We ran r2SCAN, against HSE06's band edges on Mn on Ga's site in La3Ga5O12 (Ia-3d) and found that its donor ionization energy ΔED from the conduction band edge is 2.07 eV, its acceptor ionisation energy (EA − EV) is 3.40 eV and its depth of the defect's deepest level from the nearer band edge is 2.07 eV.
When In₃PS₃ (Pmn2₁) is calculated with a fit to the RPA's screening (on r2SCAN's bands), the screening parameter μ is 1.20 Å⁻¹.
When Mo2N (I41/amd) is calculated with r²SCAN, the formation energy from the elements is -0.32 eV atom⁻¹. When it is measured, the formation enthalpy is -69.61 kJ/mol, or -0.2405 eV/atom (powder, 298 K, combustion calorimetry).
We ran a calculation of effective masses (r2SCAN on HSE06's structure, without spin-orbit coupling) on Ca₃Al₂O₆ (I4/mmm) (remark: or more) and found that its highest hole effective mass in any crystal direction is 50 m0.
When TaPd₉Ga₂ (P4/mmm) is calculated with r²SCAN, the shear modulus μ is 68 GPa and the E-modulus is 182 GPa.
We ran r2SCAN+U on KCrV₂O₇ (P2/c) (remark: the magnetic order is undecided) and found that its highest magnetic moment on any atom is 2.38 μB, its saturation magnetic polarisation Js is 0.26 T and its energy advantage of parallel spin alignment over the best alternative arrangement is 0.0 meV per magnetic atom.
We ran HSE06, as a correction to r2SCAN+rVV10 on a (010) slab of ZrGeTe₄ (Cmc2₁) and found that its HSE06 ionization potential is 4.71 eV and its HSE06 electron affinity of the most stable surface is 4.15 eV.
We ran r²SCAN on GdNi (Cmcm) and found that its density is 8.81 g/cm³, its formation energy with respect to competing phases is -26 meV per atom, its cohesive energy is 4.65 eV atom⁻¹ and its DOS at the Fermi level is 0.69 per eV per atom. When it is measured, the density is 8705 kg/m³ (CrB type, polycrystal).
We ran r²SCAN on Ruddlesden-Popper Sr₂TiO₄ (I4/mmm) and found that its density is 5.01 g/cm³, its formation energy with respect to competing phases is -11 meV per atom and its cohesive energy is 6.15 eV atom⁻¹. As measured, Sr2TiO4 (I4/mmm) has a density of 4.7 g/cm³.
When the (100) surface of Sr2Sb2O5 (P21/m) is calculated with r²SCAN, the E_vac − E_VBM is 5.22 eV.
When Y₂Mo₄O₁₅ (P2₁/c) is calculated with r2SCAN+U, the calculated minimum direct band gap is 3.87 eV.
When ordered Hf₀.₇₅Zr₂.₂₅O (R32) is calculated with r2SCAN+rVV10, the elongation of the equilibrium crystal shape is 1.05, the flatness of the crystal's equilibrium form is 1, the surface energy weighted by Wulff facet area fractions is 2.13 J/m^2, the formation energy at a particle size of 5 nm is -1.246 eV atom⁻¹ and the degree of sphericity of the equilibrium crystal habit is 0.96.
When ordered TiGe₀.₇₅Si₀.₂₅ (P2₁/m) is calculated with a learned potential, quasi-harmonic to first order, on a structure that the potential relaxed and DFT didn't, the MLIP-predicted CLTE at room temperature, averaged over the three axes is 9.5 ppm/K, the MLIP-predicted mean CLTE, 300 K to 1000 K is 10.3 ppm/K, the average Grüneisen parameter at room temperature from a machine-learning potential is 1.60 and the thermal pressure coefficient αK_T at room temperature (MLIP) is 3.79 MPa/K.
We ran r2SCAN+rVV10 on InTeSe (P2₁/c) and found that its E_exfol is 19.9 meV/Å^2.
When Rb₂CN₂ (C2/m) is calculated with HSE06, the calculated VBM–CBM gap is 4.30 eV.
We ran r2SCAN+rVV10 on a (112) slab of Cu₂BeSnTe₄ (I4̄) (remark: may be polar) and found that its surface energy γ is 0.51 J/m^2.
When the (010) surface of Sc7In3N2 (Cmmm) is calculated with RPBE, the Ead of N using RPBE is -1.16 eV.
We ran G0W0@r2SCAN, with the vacuum from r2SCAN on a (110) slab of Ca₂Si₅N₈ (Cc) and found that its depth of the G0W0 conduction band minimum below the vacuum level at the most stable surface is 1.34 eV and its ionisation energy of the most stable surface (G₀W₀) is 6.74 eV.
When ScTiSn (P4/nmm) is calculated with r²SCAN, the formation energy from the elements is -0.59 eV atom⁻¹.
We ran G0W0@r2SCAN on KSmSe2 (R-3m) (remark: 4f levels left out) and found that its calculated Eg^QP (G₀W₀) is 3.44 eV.
We ran r²SCAN on the (013) surface of Ba3Pt4As4 (Immm) and found that its work function is 2.66 eV.
When LiInO₂ (I4₁/amd) is calculated with r²SCAN, the B0 is 108 GPa.
When a (11̄1) slab of Hf₃SnO₈ (P1) is calculated with r²SCAN, the surface energy γ is 1.48 J/m^2.
When LaAsS (Pnma) is calculated with a fit to the RPA's screening (on r2SCAN's bands), the screening parameter μ is 1.28 Å⁻¹.
When Zr6O2N (Pnnm) is calculated with LDA, the B0 is 179 GPa.
When La5Cu6 (Cmmm) is calculated with r²SCAN, the elongation of the equilibrium crystal shape is 1.08, the flatness of the crystal's equilibrium form is 1.324, the dominant facet family's share of the equilibrium crystal shape (ECS) area is 41 %, the surface energy weighted by Wulff facet area fractions is 0.84 J/m^2, the formation energy at a particle size of 5 nm is 0.013 eV atom⁻¹ and the degree of sphericity of the equilibrium crystal habit is 0.90.
When Be35NbO36 (P1) is calculated with r²SCAN, the net spin moment is 0.00 μB per atom.
We ran r2SCAN+U on spinel MnFe₂O₄ and found that its cell volume per atom is 11.1 Å³ per atom. In the lab, MnFe2O4 (Fd-3m) shows a volume of 10.96 Å³/atom (diffraction).
We ran r²SCAN on Zr₁₀MnBi₅ (I422) and found that its density is 9.11 g/cm³, its formation energy with respect to competing phases is -5 meV per atom, its cohesive energy is 4.89 eV atom⁻¹ and its DOS at the Fermi level is 0.71 per eV per atom.
We ran r²SCAN on Pb₂Pa₂O₇ (Cc) and found that its calculated VBM–CBM gap is 2.00 eV.
We ran r2SCAN+rVV10 on a (104) slab of ordered YMg₀.₇₅Zn₀.₂₅ (P4/mmm) and found that its work function is 3.69 eV.
We ran r²SCAN on HfZr5C4 (C2/m) and found that its elongation of the equilibrium crystal shape is 1.09, its flatness of the crystal's equilibrium form is 1.12, its dominant facet family's share of the equilibrium crystal shape (ECS) area is 51 %, its surface energy weighted by Wulff facet area fractions is 1.68 J/m^2, its formation energy at a particle size of 5 nm is -0.597 eV atom⁻¹ and its degree of sphericity of the equilibrium crystal habit is 0.84.